Formula  Symmetry  Case  Method  Computed minimum direct band gap [eV]  experiment
ordered InSe₀.₇₅S₀.₂₅  C2/m  2D slab, 2-layer  PBE+D3(BJ)  1.245  -
CaAl2Si2-type BaCd₂As₂ (10-11)  -  d_slab = 10.6 Å  r2SCAN  0.996  bulk BaCd2As2 (P-3m1): band gap 0.73 eV (powder, photoluminescence)
AlB2N3  Imm2  (100) surface, 8.2 Å film  HSEsol  3.948  -
TlGaSeTe  R3m  2D slab, 2-layer  HSEsol  1.011  -
beta-Ge3N4  P63/m  -  HSE06@PBE  3.139  -
wurtzite ZnS  -  -  HSE06@PBE  3.229  band gap 3.91 eV (2H, 2 K, gap at Gamma)
Cd₂ZnSe₃ (cadmium zinc selenide)  I-4m2  -  PBE+D3(BJ)  0.779  Cd2ZnSe3 (alloy, P63mc): band gap 1.99 eV (295 K, photoluminescence)
CdI2-type SnSe₂  -  2D slab, 4-layer  HSE06@PBE  1.477  bulk SnSe2 (CdI2 type (C6), P-3m1): smallest direct gap 1.62 eV (direct transition, optical absorption)
zinc-blende Si₀.₅Ge₀.₅ (110)  F-43m  H-terminated 15.8 Å slab  LDA  0.812  -
CuPt-ordered In₀.₅Ga₀.₅As (11-20)  -  d_slab = 4.2 Å  SCAN  1.962  In0.5Ga0.5As (alloy, F-43m): band gap 0.72 eV (polycrystal, 300 K, direct, n = 5e16 to 2.5e18 cm-3, photoconductivity)
SnBiSbSe₄  R3m  -  HSE06  0.408  -
HfSiO4  I41/amd  (110) surface, 9.3 Å film  HSE06@PBE  6.291  -
alpha-cristobalite SiO₂ (001)  P4₁2₁2  d_slab = 5.1 Å  HSE06@PBE  5.384  bulk SiO2 (P42/mnm): optical gap 8.75 eV (single crystal, 290 K, optical absorption threshold)
rhombohedral InSe  -  2D slab, 2-layer  PBE0@PBE  2.293  bulk InSe (rhombohedral, R3m): smallest direct gap 1.35 eV
CdHgZnTe₃ (cadmium mercury zinc telluride)  Imm2  (100)-oriented surface, d_slab = 6.7 Å  LDA  1.208  -
SnSSe  C2/m  -  LDA  0.871  -
ilmenite CdSnO₃ (11-20)  R-3  d_slab = 8.2 Å  r2SCAN+D3(BJ)  1.710  bulk CdSnO3 (ilmenite, R-3): band gap 3.07 eV
InGaS₃ (indium gallium sulfide)  R32  -  HSE06@PBE  1.193  InGaS3 (P61): band gap 2.73 eV (imaging spectroscopic ellipsometry)
tetragonal BaO2  I4/mmm  (001) surface, 10.3 Å film  r2SCAN+rVV10  2.769  -
wurtzite AlN  P63mc  (10-10) surface, 13.5 Å film  PBE+D4  2.852  bulk AlN (wurtzite, P63mc): band gap 6.1 eV (single crystal, 1.7 K, optical reflectance plus estimated exciton binding energy)
3R-MoS₂  R3m  2D slab, 2-layer  PBE  1.682  -
B1 CsI (110)  -  d_slab = 5.4 Å  HSE06@PBE  4.706  bulk CsI (Pm-3m): band gap 6.37 eV
AuAlAsBr (010)  Cc  d_slab = 13.7 Å  r2SCAN+D4  2.090  -
Pb2STe  P3m1  (11-20) surface, 4.3 Å film  HSE06@PBE  1.761  -